DFT results

When RbF (Fm-3m) is measured, the volume is 22.43 Å³/atom (diffraction). We ran PBE on cubic RbF [F-43m] and found that its cell volume per atom is 31.1 Å^3/atom.
Experiment gives YTaO4 (P2/c) a volume of 12.25 Å³/atom (diffraction). We ran PET-OMAD-S (machine-learned potential) on M'-YTaO4 [P2/c] and found that its cell volume per atom is 12.1 Å^3/atom.
We ran HSE06 on tetragonal ordered Sc0.5Al0.5N [P4/mmm] (-0.8% biaxial strain in the (100) plane) and found that its calculated band gap E_g is 1.75 eV.
When TiIr3O8 [C2/m] is calculated with r2SCAN+rVV10, the N(E) within ~0.4 eV of E_F is 0.406 states/eV per atom.
In experiments on unstrained PbTe (Fm-3m), the volume is 33.60 Å³/atom (diffraction). We ran PBEsol on rock-salt PbTe [Fm-3m] (+2.4% uniaxial strain along [001]) and found that its cell volume per atom is 34.0 Å^3/atom.
When orthorhombic ordered CrSe0.5Te0.5 [Pmn21] is calculated with PBEsol, the longest Se bond length in the first coordination shell is 2.609 Å.
When PtGe [P63mc] is calculated with PBE, the N(E) within ~0.2 eV of E_F is 0.537 states/eV per atom.
We ran HSE06 on Mn2SnS4 [Cmmm] and found that its max. atomic spin moment m_s is 4.403 μ_B.
We ran PET-OMat-S (machine-learned potential) on WC-type NbN and found that its wavenumber of the lowest-lying optical phonon at the Brillouin zone centre (negative if imaginary) is 520.8 cm-1.
We ran PBEsol on orthorhombic ordered W0.75Mo0.25O3 [Pmm2] (+1.5% biaxial strain in the (100) plane, other dimensions held) and found that its mean nearest-neighbour (NN) spacing is 1.832 Å, its min. O–1NN distance is 1.717 Å and its longest O bond length in the first coordination shell is 1.915 Å.
We ran r2SCAN+D3(BJ) on monoclinic W3MoSe2Te6 [Pm] (-4.5% biaxial strain in the (001) plane, other dimensions held) and found that its N(E) within ~0.4 eV of E_F is 0.252 states/eV per atom, its strain energy per atom is 70.62 meV per atom and its average in-plane stress (σ_xx + σ_yy)/2 (tensile > 0) is -11.18 GPa.
When monoclinic ordered Ge0.3Si0.7 [Cm] (+2% biaxial strain in the (100) plane) is calculated with PBE, the electron effective mass is 0.28 mₑ.
We ran PET-MAD-S 1.6+D3(BJ) (machine-learned potential) on AsPN2I4 [Cm] and found that its cell volume per atom is 34.3 Å^3/atom.
We ran PBE on rhombohedral Pb2SnHfO6 [R3m] (-3% uniaxial strain along [11-20]) and found that its calculated minimum direct band gap is 2.943 eV.
When AuCu3-type YTl3 is calculated with LDA (VWN) (remark: doubtful), the N(E) within ~0.2 eV of E_F is 0.489 states/eV per atom.
We ran LDA on cubic Al2PdAu [Fm-3m] and found that its mean nearest-neighbour (NN) spacing is 2.668 Å, its unit-cell parameter a is 6.161 Å and its average of the 8 shortest interatomic distances from the Al site is 2.668 Å.